Formula & Space group & System & Theory & Remark & Result & experiment \\
\hline
monoclinic TaW₂N₃ & Cm & - & optB88-vdW & - & density of states N(E) averaged over approximately EF ± 0.2 eV 0.445 states/eV per atom & - \\
cubic Mg₂AuGe & F4̄3m & in the unit cell of Mg₂CuGe & r²SCAN & - & density of states N(E) averaged over approximately EF ± 0.2 eV 0.479 states/eV per atom; avg. Fermi velocity vF 8.170 10⁵ m/s & - \\
cubic Co & Fm3̄m & - & GGA-PBE & - & density of states N(E) averaged over approximately EF ± 0.2 eV 1.142 states/eV per atom; avg. Fermi velocity vF 3.792 10⁵ m/s; DOS spin polarization near EF -73.60 %; largest single-site spin moment (m_max) 1.686 μ_B & Co (cubic close-packed (fcc), nanocrystalline, Fm-3m): ordered moment = 1.8 μB (film, 21.6 nm, for Co, 300 K, SQUID magnetometry) \\
tetragonal SiPb & I4̄m2 & - & GGA-PBEsol & - & density of states N(E) averaged over approximately EF ± 0.2 eV 0.491 states/eV per atom; avg. Fermi velocity vF 11.37 10⁵ m/s & - \\
hexagonal close-packed Li & - & biaxially strained by +2.4% in the (112̄0) plane & GGA-PBEsol & - & density of states N(E) averaged over approximately EF ± 0.2 eV 0.495 states/eV per atom; avg. Fermi velocity vF 7.919 10⁵ m/s; total energy per atom referenced to zero strain 1.855 meV per atom; average in-plane stress (σxx + σyy)/2 (tensile > 0) 0.572 GPa & - \\
cubic AgCu₂Sn & Fm3̄m & biaxially strained by +4.5% in the (111) plane & DFT-LDA & - & density of states N(E) averaged over approximately EF ± 0.2 eV 0.252 states/eV per atom & - \\
tetragonal HfTiAg & I4mm & biaxially strained by -0.5% in the (100) plane & DFT-LDA & - & density of states N(E) averaged over approximately EF ± 0.2 eV 0.513 states/eV per atom; avg. Fermi velocity vF 4.019 10⁵ m/s & - \\
trigonal AlB₂P₂As & P3m1 & biaxially strained by +2% in the (101̄0) plane & GGA-PBE & - & density of states N(E) averaged over approximately EF ± 0.2 eV 0.245 states/eV per atom & - \\
Fe2CoAu & P4/mmm & -4.5% biaxial strain in the (110) plane, other dimensions held & GGA-PBE & - & density of states N(E) averaged over approximately EF ± 0.2 eV 0.854 states/eV per atom; avg. Fermi velocity vF 2.995 10⁵ m/s; DOS spin polarization near EF -62.21 %; largest single-site spin moment (m_max) 2.582 μ_B; total energy per atom referenced to zero strain 77.44 meV per atom; average in-plane stress (σxx + σyy)/2 (tensile > 0) -23.23 GPa & - \\
hexagonal TiNbAlC & P6̄m2 & - & rSCAN & - & density of states N(E) averaged over approximately EF ± 0.2 eV 0.323 states/eV per atom & - \\
B2 NiAl & - & under an applied pressure of 10 GPa & DFT-LDA & - & density of states N(E) averaged over approximately EF ± 0.2 eV 0.377 states/eV per atom; avg. Fermi velocity vF 7.818 10⁵ m/s & - \\
tetragonal FeMn₂Ni & P4/mmm & - & GGA-PBE & not the ground state; doubtful & density of states N(E) averaged over approximately EF ± 0.2 eV 1.336 states/eV per atom; avg. Fermi velocity vF 2.741 10⁵ m/s; DOS spin polarization near EF 38.90 %; largest single-site spin moment (m_max) 1.697 μ_B & - \\
tetragonal TaNbS₅ & I4mm & under an applied pressure of 3 GPa & GGA-PBEsol & - & density of states N(E) averaged over approximately EF ± 0.2 eV 0.406 states/eV per atom & - \\
Ni6BSi2 & P-62m & - & r²SCAN & - & density of states N(E) averaged over approximately EF ± 0.2 eV 0.408 states/eV per atom & - \\
rhombohedral ordered Sn₀.₃Ge₀.₆Si₀.₁ & R3m & biaxially strained by +0.5% in the (0001) plane & TPSS & - & density of states N(E) averaged over approximately EF ± 0.2 eV 0.042 states/eV per atom & - \\
monoclinic Co₂Ru₂GeSi₃ & Pm & - & GGA-PBEsol & - & density of states N(E) averaged over approximately EF ± 0.2 eV 0.636 states/eV per atom; DOS spin polarization near EF 1.67 %; largest single-site spin moment (m_max) 0.481 μ_B & - \\
tetragonal Pt₆GaBi & P4/mmm & - & r2SCAN+rVV10 & - & density of states N(E) averaged over approximately EF ± 0.2 eV 0.457 states/eV per atom & - \\
trigonal AuCuSn₂ & P3̄m1 & ε_[11̄00] = +3%, uniaxial & GGA-PBE & - & density of states N(E) averaged over approximately EF ± 0.2 eV 0.322 states/eV per atom & - \\
trigonal VSnPtSe₆ & P3m1 & - & r²SCAN & - & density of states N(E) averaged over approximately EF ± 0.2 eV 0.333 states/eV per atom; DOS spin polarization near EF 74.20 %; largest single-site spin moment (m_max) 1.687 μ_B & - \\
rhombohedral Zr₄WC₅ & R3̄m & ε_[0001] = +2.4%, uniaxial & GGA-PBEsol & - & density of states N(E) averaged over approximately EF ± 0.2 eV 0.231 states/eV per atom; total energy per atom referenced to zero strain 8.340 meV per atom; uniaxial tensile stress (negative in compression) 9.557 GPa & - \\
orthorhombic VPtNi & Imm2 & ε_[100] = -1%, uniaxial & SCAN & - & density of states N(E) averaged over approximately EF ± 0.2 eV 0.705 states/eV per atom; avg. Fermi velocity vF 3.994 10⁵ m/s & - \\
VNbO4 & Cmmm & - & GGA-PBE & - & density of states N(E) averaged over approximately EF ± 0.2 eV 0.548 states/eV per atom; DOS spin polarization near EF 82.65 %; largest single-site spin moment (m_max) 1.473 μ_B & - \\
tetragonal Ba₂NbTiO₆ & P4/mmm & - & GGA-PBE & - & density of states N(E) averaged over approximately EF ± 0.2 eV 0.219 states/eV per atom & - \\
Ba2HfReO6 & P4/mmm & +3.38% shear strain between [110] and [001] & SCAN & - & density of states N(E) averaged over approximately EF ± 0.2 eV 0.245 states/eV per atom; total energy per atom referenced to zero strain 4.490 meV per atom; shearing stress (τ) 3.105 GPa & - \\